intermetallic Y3Cu2Al (P4/mmm) / r2SCAN meta-GGA / electronic DOS in a window of about ±0.4 eV centered on the Fermi energy 0.627 states/eV per atom
intermetallic Au5Ag2 (C2/c), (001)-oriented surface, film 3.7 angstroms in thickness / rev-vdW-DF2 (remark: doubtful: it includes the strain energy of another functional's geometry) / γ_surf 1.23 J/m2
hafnium vanadium sulfide (HfVS4) (P-3m1), antimony-for-hafnium substitution, 1-in-6 replacement / r2SCAN meta-GGA (remark: doubtful: it includes the strain energy of another functional's geometry) / substitution energy E_sub 5.42 eV
cadmium iodide (R-3m), nanosheet, 4 layers thick / rVV10 / calculated minimum vertical band gap 2.178 eV [expt.: CdI2 (P63mc): smallest direct gap 3.8 eV (at an unstated temperature, by optical reflectivity, on a single crystal)]